Calculated properties

YAgS2 in C2/m was studied in DFT (PBEsol), where its E_form equals -1.38 eV per atom.

AlZn2Ag3 in Cmmm, no. 65 was studied in DFT (PBEsol), where its E_form equals -0.08 eV per atom.

Within LAK, Hf2SnSiO8 in C2/m, no. 12 (remark: doubtful: it includes the strain energy of another functional's geometry) is found to have an E_form of -3.09 eV per atom.

AlCuNi2 in P4/mmm, no. 123 was studied in DFT (PBEsol), where its E_form equals -0.42 eV per atom. Measurements on AlCuNi2 (alloy, Pm-3m) find a formation enthalpy of -155.6 kJ/mol (high-temperature direct reaction calorimetry).

Mg3Sc4Hf in P4/mmm was studied in MS-B86bl, where its E_form equals -0.02 eV per atom.

CuAu2SbSe4 in I-42m, no. 121 was studied in HSE06 hybrid DFT, where its E_form equals -0.07 eV per atom.

Within DFT-LDA, TlNaSe2 in P-6m2, no. 187 (remark: doubtful: it includes the strain energy of another functional's geometry) is found to have an E_form of -0.49 eV per atom.

Bi2O2S in P-3m1 was studied in MACE-MPA-0 (machine-learned potential), where its E_form equals -1.09 eV per atom.